Crystal & Symmetry & System & Method & Remark & Result & lab value \\
\hline
C14 Be$_2$W & - & substitutional Zr on the W site ($\mathrm{Zr_{W}}$), 1 in 12 & HISS & - & D(E) averaged from about 0.4 eV below to about 0.4 eV above E$_F$ 0.204 states/eV per atom & - \\
K$_5$H$_4$F & #71 & (100) facet, 7.8 Å film & DFT (LDA) & - & theoretical E$_g$ 2.57 eV & - \\
Y$_3$GeTe$_2$ & #164 & (10-10) facet, 11.0 Å film & DFT-r2SCAN & - & workfunction 3.38 eV & - \\
ordered BaCaSnAs$_{0.5}$P$_{1.5}$ & #8 & - & DFT-HSE06 & - & formation energy referenced to the Cmc21 phases of BaCaSnAs$_2$ and BaCaSnP$_2$ 6.901 meV atom⁻¹ & - \\
HfLi$_3$AuHg & #156 & - & DFT-HSE06 & - & D(E) averaged from about 0.4 eV below to about 0.4 eV above E$_F$ 0.440 states/eV per atom & - \\
TbAgTe$_2$ & #113 & - & DFT-r2SCAN & not the ground state; doubtful: it includes the strain energy of another functional's geometry & enthalpy of formation -1.12 eV/atom & - \\
W$_2$Ir$_3$Zn & #123 & neutral interstitial N atom ($\mathrm{N_{i}}$), 24-atom cell, from the pure elements & DFT-HSE06 & doubtful: it includes the strain energy of another functional's geometry & defect formation energy 0.93 eV & - \\
Ru$_3$Pt$_2$Ni & #8 & (010) facet, 6.8 Å film & HSE03 & - & theoretical E$_g$ 0.00 eV & - \\
Sc$_4$Au$_2$AgGa & #166 & - & DFT-r2SCAN & - & enthalpy of formation -0.69 eV/atom & - \\
Ni$_2$AuInSb & #156 & (11-20) facet, 8.5 Å film & DFT-HSE06 & - & D(E) averaged from about 0.2 eV below to about 0.2 eV above E$_F$ 0.362 states/eV per atom & - \\
Hg$_2$Zn$_5$Se$_7$ & #44 & substitutional Al on the Hg site ($\mathrm{Al_{Hg}}$), 1 in 4 & DFT-HSE06 & doubtful: it includes the strain energy of another functional's geometry & energy of substitution -0.16 eV & - \\
Nb$_2$B$_3$ & #63 & (001) facet, 4.7 Å film & DFT-HSE06 & doubtful & D(E) averaged from about 0.2 eV below to about 0.2 eV above E$_F$ 0.315 states/eV per atom & - \\
Mg$_2$AgGaSeS$_3$ & #8 & - & DFT-HSE06 & - & volume per atom 23.0 Å^3/atom & - \\
BaAuIn$_3$ & #107 & (100) facet, 9.5 Å film & r²SCAN+D3(BJ) & - & surface energy per unit area 0.85 J m⁻² & - \\
B2 ScPd & - & neutral interstitial O atom ($\mathrm{O_{i}}$), 32-atom cell, Sc-rich & DFT-HSE06 & doubtful: it includes the strain energy of another functional's geometry & defect formation energy -3.42 eV & - \\
ordered Hg$_{0.2}$Zn$_{0.8}$Te & #160 & (11-20) facet, 8.7 Å film & DFT-PBEsol & - & conduction band minimum below the vacuum level 3.72 eV & - \\
NbVRu$_2$ & #123 & - & DFT-PBEsol & - & lowest zone-center optical phonon frequency (negative if imaginary) 121.7 cm⁻¹ & - \\
Mn$_3$Pt$_{12}$Ga & #123 & substitutional Ir on the Pt site ($\mathrm{Ir_{Pt}}$) (site 3 of 5), 8.33% Ir & DFT-PBEsol & - & D(E) averaged from about 0.4 eV below to about 0.4 eV above E$_F$ 0.765 states/eV per atom; DOS spin polarization near E$_F$ 33.08 %; net μ$_{spin}$ per cell 11.94 μ_B; largest local spin magnetic moment μ$_{spin}$ 3.743 μ_B & - \\
Y$_9$Cu$_2$Pd$_{22}$Au$_3$ & #1 & far pair & MACE-MPA-0 (machine-learned potential) & - & pair association energy (negative favors association) 0.069 eV & - \\
ordered Sr$_{0.5}$Ca$_{0.5}$Mg$_2$Pt & #6 & - & DFT-HSE06 & - & volume per atom 24.0 Å^3/atom & - \\
CsLiPbSe$_2$ & #12 & (010) facet, 9.0 Å film & DFT-HSE06 & - & average nearest-neighbour interatomic distance 2.782 angstrom; distance between the top and bottom atomic planes of the slab 7.247 angstrom; shortest nearest-neighbor distance 2.485 angstrom & - \\
AgHg$_2$BS$_4$ & #31 & substitutional Tl on the Hg site ($\mathrm{Tl_{Hg}}$), 1 in 8 & r²SCAN+D4 & - & theoretical max. energy gap near E$_F$ 0.381 eV; theoretical highest occupied to lowest unoccupied eigenvalue gap 0.000 eV & - \\
Nb$_6$AlSi$_2$C$_3$ & #63 & - & vdW-DF-C09 & doubtful: the average over energy may be far from the value at the Fermi level itself, and can even change the other way & D(E) averaged from about 0.4 eV below to about 0.4 eV above E$_F$ 0.404 states/eV per atom & - \\
alpha-quartz germanium(IV) oxide & - & - & DFT-r2SCAN & - & volume per atom 13.6 Å^3/atom & volume 13.54 Å³/atom (298 K, diffraction) \\
La3Co2Si2N3 & I4/mmm & (100) surface, 5.7 Å film & DFT-HSE06 & - & workfunction 2.85 eV & - \\
YIrBi & #157 & substitutional Hf on the Y site ($\mathrm{Hf_{Y}}$), 1 in 9 & PET-OMAD-S (machine-learned potential) & - & energy of substitution 0.73 eV & - \\
Mg$_4$RhAu$_2$Ag & #166 & substitutional Sn on the Mg site ($\mathrm{Sn_{Mg}}$) (next to 3 Ag, 4 Au, 6 Mg and 1 Rh), 1 in 16 & DFT-HSE06 & - & D(E) averaged from about 0.4 eV below to about 0.4 eV above E$_F$ 0.249 states/eV per atom & - \\
Ta$_5$Ga$_3$ & #140 & - & DFT-r2SCAN & - & D(E) averaged from about 0.4 eV below to about 0.4 eV above E$_F$ 0.550 states/eV per atom & - \\
MgZr$_3$N & #63 & substitutional Mo on the Zr site ($\mathrm{Mo_{Zr}}$) (15-fold site), 1 in 18 & PET-MAD-S 1.6 (machine-learned potential) & - & energy of substitution 1.48 eV & - \\
TiV$_4$Cr & #12 & (010) facet, 8.3 Å film & DFT-PBEsol & - & D(E) averaged from about 0.2 eV below to about 0.2 eV above E$_F$ 1.364 states/eV per atom & - \\
YVO3 & Pnma & - & AM05+U & - & largest local spin magnetic moment μ$_{spin}$ 1.897 μ_B & ordered moment 1.72 μB (low-temperature perovskite phase (below 75 K), single crystal, for V, neutron diffraction magnetic refinement) \\
Y$_2$Pt$_4$Al$_3$Ge & #115 & neutral Pt vacancy defect ($\mathrm{v_{Pt}}$) (site 1 of 3), 30-atom cell, from the pure elements & DFT-PBEsol & - & defect formation energy 2.39 eV & - \\